## SmNaO2 (space group R-3m, No. 166), cell parameters taken from SmCuO2
DFT-PBEsol results
DOS within ~0.2 eV of EF: 1.333 states/eV per atom
average electron speed at the Fermi level: 0.625 10⁵ m/s
spin polarization near EF: 99.21 %
largest local magnetic moment (spin contribution): 4.973 μB

## L21 MnFe2Si, ε_biax = +2% in the (001) plane, all other strains zero
DFT (LDA) results
DOS within ~0.2 eV of EF: 0.995 states/eV per atom
average electron speed at the Fermi level: 1.330 10⁵ m/s
spin polarization near EF: 96.24 %
largest local magnetic moment (spin contribution): 2.388 μB
spin-orbit-induced magnetic anisotropy energy (positive for an easy axis): -0.003 meV/atom
volumetric magnetocrystalline anisotropy Kmc (positive for easy axis, negative for easy plane): -0.044 MJ/m³

## Sn3PtS7Te (space group R3m, No. 160)
WC results
remark: doubtful: it includes the strain energy of another functional's geometry
formation enthalpy: -0.38 eV per atom

## CuHg2AlSe4 (space group I-42m, No. 121)
DFT-r2SCAN results
cell volume per atom: 25.4 A^3/atom

## MoSSe (space group Cm, No. 8)
r2SCAN+D3(BJ) results
theoretical VBM–CBM gap: 0.98 eV
measured: MoSSe (P3m1): optical gap 1.78 eV (film, 1 layer, 0 K, photoluminescence of the neutral exciton)

## Cs3Ag2I (space group P4/mmm, No. 123)
vdW-DF2 results
remark: without LO-TO splitting
maximum zone-center phonon frequency (no LO-TO splitting): 72 cm⁻¹

## HgHfN2 (space group P3m1, No. 156)
DFT (LDA) results
remark: without LO-TO splitting
maximum zone-center phonon frequency (no LO-TO splitting): 673 cm⁻¹

## Sc5Ag4Sn (space group P4/mmm)
DFT-r2SCAN results
formation enthalpy: -0.35 eV per atom

## Nb2CoIrNi8 (space group P-4m2, No. 115)
DFT-PBEsol results
remark: doubtful: two programs disagree under PBEsol
total magnetic moment per atom: 0.24 μB/atom

## BaHTeI (space group P63mc, No. 186)
DFT (LDA) results
remark: doubtful: it relaxed to a cell whose proportions differ from the given one's by over 8%
theoretical VBM–CBM gap: 1.46 eV

## BaCu2O3 (space group Cmmm, No. 65)
DFT-PBEsol results
DOS within ~0.2 eV of EF: 0.304 states/eV per atom

## BaMn4InO7 (space group F-43m, No. 216)
MACE-MPA-0 (machine-learned potential) results
wavenumber of the lowest-lying optical phonon at the Brillouin zone centre (negative if imaginary): -97.84 cm⁻¹

## Ti2CuAl2 (space group R3m, No. 160)
DFT-PBEsol results
remark: doubtful
unit-cell edge length c: 32.80 Å

## In2Al4PSb5 (space group Cm, No. 8), -3.6% (001) biaxial strain
DFT-HSE06 results
largest P–ligand distance in the first coordination shell: 2.554 Å
out-of-plane strain ε⊥ for the (001) orientation: 2.057 %

## Mg2In2Se3Te2 (space group P-3m1)
PET-OMat-S+D3(BJ) (machine-learned potential) results
cell volume per atom: 27.7 A^3/atom

## La3SO3 (space group R-3)
DFT-PBEsol results
formation enthalpy: -3.13 eV per atom